According to r2SCAN, Ag<sub>2</sub>ThN<sub>2</sub> [P-3] (external pressure of 6 GPa) has a lattice constant a of 6.665 Å, a lattice constant c of 5.905 Å, a density of 10.43 g/cm³, a mean distance to the nearest neighbour of 2.234 Å and a mean distance from the Ag site to its 2 nearest neighbours of 2.345 Å.
According to PBEsol, HfNbN<sub>2</sub> [P-6m2] has a lattice constant a of 3.021 Å, a lattice constant c of 5.493 Å, a density of 11.45 g/cm³, a mean distance to the nearest neighbour of 2.209 Å, a shortest distance from Hf to its first shell of neighbours of 2.242 Å and a longest distance from Hf to its first shell of neighbours of 2.242 Å.
According to PBEsol, Ge<sub>7</sub>Se<sub>6</sub>Te [C2/m] has a lattice constant a of 17.31 Å, a lattice constant b of 3.971 Å, a lattice constant c of 9.715 Å, a density of 5.954 g/cm³, a mean distance to the nearest neighbour of 2.779 Å and a β of the conventional cell of 112.0 °.
At the PBEsol level, LaBiAl<sub>2</sub>O<sub>6</sub> [R32] (biaxially strained by +3% in the (0001) plane) shows a lattice constant a of 5.530 Å, a lattice constant c of 12.83 Å, a density of 7.300 g/cm³, a mean distance to the nearest neighbour of 2.046 Å, a shortest distance from O to its first shell of neighbours of 1.940 Å and a longest distance from O to its first shell of neighbours of 1.956 Å.
According to PBE, NbRu<sub>2</sub> [P6<sub>4</sub>22] (external pressure of 4.5 GPa) has a lattice constant a of 4.822 Å, a lattice constant c of 6.780 Å, a density of 10.76 g/cm³, a mean distance to the nearest neighbour of 2.644 Å and a mean distance from the Ru site to its 10 nearest neighbours of 2.735 Å.
According to PBE, InNaO [P4/mmm] (biaxially strained by -1.5% in the (001) plane) has a lattice constant a of 3.365 Å, a lattice constant c of 4.524 Å, a density of 4.985 g/cm³, a mean distance to the nearest neighbour of 2.301 Å, a shortest distance from O to its first shell of neighbours of 2.262 Å and a longest distance from O to its first shell of neighbours of 2.380 Å.
According to PBEsol, Ba2ZrPbO6 [I4/m] (+1.6% biaxial strain in the (001) plane) has a lattice constant a of 6.038 Å, a lattice constant c of 8.410 Å, a density of 7.246 g/cm³, a mean distance to the nearest neighbour of 2.236 Å, a shortest distance from O to its first shell of neighbours of 2.064 Å and a longest distance from O to its first shell of neighbours of 2.201 Å.
According to PBE, Ba<sub>4</sub>AlFeNb<sub>2</sub>O<sub>12</sub> [Amm2] (+4.5% [010] uniaxial strain) has a lattice constant a of 8.132 Å, a lattice constant b of 8.445 Å, a lattice constant c of 8.027 Å, a density of 6.084 g/cm³, a mean distance to the nearest neighbour of 2.140 Å and a shortest distance from Ba to its first shell of neighbours of 2.733 Å.
At the PBEsol level, Nb<sub>2</sub>S<sub>5</sub> [I4/mmm] (external pressure of 2 GPa) shows a lattice constant a of 6.418 Å, a lattice constant c of 10.99 Å, a density of 2.538 g/cm³, a mean distance to the nearest neighbour of 2.288 Å, a shortest distance from S to its first shell of neighbours of 2.238 Å and a longest distance from S to its first shell of neighbours of 2.326 Å.
In experiments on unstrained LiNbO3 (trigonal, R3c), the density is 4.64 g/cm³ (X-ray density). According to PBEsol, LiNbO<sub>3</sub> (LN) [P2<sub>1</sub>/c] (-2.25% [100] uniaxial strain) has a lattice constant a of 6.060 Å, a lattice constant b of 8.246 Å, a lattice constant c of 9.452 Å, a density of 4.159 g/cm³, a mean distance to the nearest neighbour of 1.900 Å and a shortest distance from Li to its first shell of neighbours of 1.890 Å.
At the PBEsol level, Al2PAs [P3m1] (-1% uniaxial strain along [0001]) shows a lattice constant a of 3.942 Å, a lattice constant c of 6.395 Å, a density of 3.084 g/cm³, a mean distance to the nearest neighbour of 2.388 Å, a shortest distance from Al to its first shell of neighbours of 2.366 Å and a longest distance from Al to its first shell of neighbours of 2.451 Å.
Measurements on EuAuCd (Pnma) find a = 7.552, b = 4.506, c = 8.786 Å (diffraction, on the paper's own axes). According to PBE+U, EuAuCd [Pnma] has a lattice constant a of 7.632 Å, a lattice constant b of 4.636 Å and a lattice constant c of 8.922 Å.
At the PBE+D3(BJ) level, SnMoS<sub>2</sub>Se<sub>2</sub> [P3m1] (biaxially strained by +0.8% in the (0001) plane) shows a lattice constant a of 3.460 Å, a lattice constant c of 12.12 Å, a density of 5.771 g/cm³, a mean distance to the nearest neighbour of 2.560 Å, a shortest distance from Sn to its first shell of neighbours of 2.577 Å and a longest distance from Sn to its first shell of neighbours of 2.689 Å.
According to PBE, Co4GeSi3 [R3] (at 5 GPa) has a lattice constant a of 6.274 Å, a lattice constant c of 7.743 Å, a density of 7.411 g/cm³, a mean distance to the nearest neighbour of 2.319 Å, a shortest distance from Ge to its first shell of neighbours of 2.356 Å and a longest distance from Ge to its first shell of neighbours of 2.765 Å.
According to PBE, Fe<sub>3</sub>O<sub>5</sub> [Amm2] has a lattice constant a of 9.816 Å, a lattice constant b of 3.700 Å, a lattice constant c of 9.656 Å, a density of 4.688 g/cm³, a mean distance to the nearest neighbour of 1.882 Å and a shortest distance from O to its first shell of neighbours of 1.822 Å.
According to PBE, a freestanding sheet of AgP<sub>2</sub>BiSe<sub>6</sub> has a lattice constant a of 6.747 Å, a mean distance to the nearest neighbour of 2.348 Å, a height between the outermost atoms of 3.585 Å, a shortest distance from Se to its first shell of neighbours of 2.208 Å and a longest distance from Se to its first shell of neighbours of 2.220 Å.